Within DFT (r2SCAN), B2NAs (No. 115) (+1.6% uniaxial strain along [001]) is found to have a theoretical minimum direct band gap of 0.176 eV.
GaCuPt (No. 194) was studied in rev-vdW-DF2, where its N(E) within ~0.2 eV of E_F equals 0.297 states/eV per atom.
Within WC, Hf3TaC4 (No. 221) is found to have a volume of 12 A^3/atom.
Within DFT (r2SCAN), Ag2BeGeTe3Se (No. 1) (+3% biaxial strain in the (001) plane, other dimensions held) is found to have a lowest zone-center optical phonon frequency (negative if imaginary) of 30.17 cm^-1.
Within vdW-DF-cx, NiLaY2 (No. 99) is found to have a N(E) within ~0.2 eV of E_F of 1.473 states/eV per atom and an average electron speed at the Fermi level of 2.560 10⁵ m/s.
Within DFT (r2SCAN), beta-Nb2N (No. 162) (remark: without LO-TO splitting) is found to have a top zone-centre optical mode of 578 cm^-1.
Ni2Co3Pd (P-6m2) (-1% biaxial strain in the (11-20) plane) was studied in r2SCAN+rVV10, where its theoretical energy band gap equals 0.0 eV.
Rb2HOBr (No. 11) was studied in DFT (PBEsol), where its lowest zone-center optical phonon frequency (negative if imaginary) equals 33.50 cm^-1, its one-third of the trace of the high-frequency dielectric tensor equals 2.608 and its zero-frequency electronic refractive index (directional average) equals 1.615.
PdB3 (No. 187) was studied in r2SCAN+SOC, where its theoretical energy band gap equals 0.0 eV.
Within v2-sregTM, Al2Co3Nb (No. 123) (at 10 GPa) is found to have a N(E) within ~0.2 eV of E_F of 0.462 states/eV per atom.
Within DFT (r2SCAN), CaKSb (No. 194) is found to have a formation energy per atom of -0.9 eV per atom.
MgZnGeSe4 (I-4) (on the lattice of ZnCdGeSe4) was studied in mTASK, where its theoretical minimum direct band gap equals 3.275 eV.
Within hybrid DFT (HSE06), Al2GaN3 (No. 156) (+1% biaxial strain in the (0001) plane) is found to have a theoretical energy band gap of 4.3 eV. Experiment gives Al2GaN3 (alloy, P63mc) a band gap of 4.87 eV (film, optical transmittance and reflectance).
Within DFT (PBEsol), YIn2ScN4 (No. 160) is found to have an elastic stiffness coefficient c13 of 97.03 GPa, an elastic stiffness coefficient c33 of 343.3 GPa, an elastic stiffness coefficient c44 of 94.22 GPa, a polycrystalline Poisson's ratio ν (Hill average) of 0.254, a polycrystalline longitudinal sound velocity of 6.891 km s⁻¹ and a S-wave velocity of the polycrystalline material of 3.955 km s⁻¹.
AuRbCsBr (No. 216) was studied in hybrid DFT (HSE06), where its formation energy per atom equals -1.1 eV per atom.
Pb3CdSnS5 (R3m) was studied in PET-OMat-S (machine-learned potential), where its volume equals 25 A^3/atom.
Within DFT (r2SCAN), Sc2Hg2Cu2TeS5 (No. 1) is found to have a lowest zone-center optical phonon frequency (negative if imaginary) of 27.73 cm^-1.
ZnMgO2 (No. 129) (+3% uniaxial strain along [100]) was studied in mBJ, where its theoretical energy band gap equals 3.9 eV. As measured, Mg0.5Zn0.5O (alloy) has a band gap of 4.5 eV (film, metastable solid solution).
Ga3CuIn2O6 (No. 12) (-1.5% biaxial strain in the (001) plane) was studied in DFT (r2SCAN), where its N(E) within ~0.4 eV of E_F equals 0.207 states/eV per atom, its energy difference ΔE with respect to the unstrained lattice equals 5.713 meV per atom and its average in-plane stress (σ_xx + σ_yy)/2 (tensile > 0) equals -5.157 GPa.
Ni2CuAl (Pmmm) was studied in AM05, where its theoretical energy band gap equals 0.0 eV.
L12 Ir3Ti (No. 221) (+1% biaxial strain in the (111) plane) was studied in hybrid DFT (HSE06) (remark: without LO-TO splitting), where its top zone-centre optical mode equals 205 cm^-1.
AlRuY (No. 189) was studied in TM, where its volume equals 19 A^3/atom.
Within DFT (r2SCAN), SrAg2Se2 (R-3m) is found to have a theoretical energy band gap of 0.4 eV.
Within DFT (PBEsol), PbCl2 (No. 225) is found to have a maximum zone-centre vibrational frequency of the computational cell of 177.1 cm^-1.
Within PET-OMat-S (machine-learned potential), D022 Al3Ta (-0.5% biaxial strain in the (100) plane) is found to have a lowest zone-center optical phonon frequency (negative if imaginary) of 168.1 cm^-1.
Within DFT (r2SCAN), B20 AlPt (-1.6% biaxial strain in the (111) plane) is found to have a lowest zone-center optical phonon frequency (negative if imaginary) of 102.2 cm^-1.
Within hybrid DFT (HSE06), BaSrCaMoO6 (F-43m) is found to have a mass per unit volume of 5.279 g/cc, a nearest-neighbor distance averaged over all atoms of 2.146 Å, a unit-cell edge length a of 8.316 Å and an average of the 6 shortest interatomic distances from the Mo site of 1.902 Å.
In2S3 (R-3c) (+0.5% biaxial strain in the (10-10) plane) was studied in hybrid DFT (HSE06), where its c-axis lattice parameter equals 17.75 Å, its mass per unit volume equals 4.865 g/cc, its nearest-neighbor distance averaged over all atoms equals 2.561 Å, its shortest In–neighbor distance in the first coordination shell equals 2.559 Å, its longest In–neighbour distance in the first coordination sphere equals 2.719 Å and its out-of-plane strain ε_⊥ for the (10-10) orientation equals -0.485 %. Measurements on unstrained In2S3 (R-3c) find a = 6.561, c = 17.57 Å (diffraction). Measurements on unstrained In2S3 (β, I41/amd) find a density of 4.63 g/cm³ (300 K).
Ga2InPtLa (No. 22) was studied in DFT (PBEsol), where its volume equals 20 A^3/atom.
K2NaAuF6 (Fm-3m) was studied in SCAN (remark: doubtful: a missing or small moment may come from starting with too little spin, or none), where its N(E) within ~0.2 eV of E_F equals 0.917 states/eV per atom.
Within DFT (r2SCAN), In2Ga3P4As (R3m) (remark: without LO-TO splitting) is found to have a top zone-centre optical mode of 370 cm^-1.
Within DFT (PBEsol), LiMoCl6 (R-3) is found to have a mass per unit volume of 2.965 g/cc, a nearest-neighbor distance averaged over all atoms of 2.348 Å, a unit-cell edge length a of 6.093 Å, a c-axis lattice parameter of 16.49 Å and an average of the 6 shortest interatomic distances from the Li site of 2.538 Å.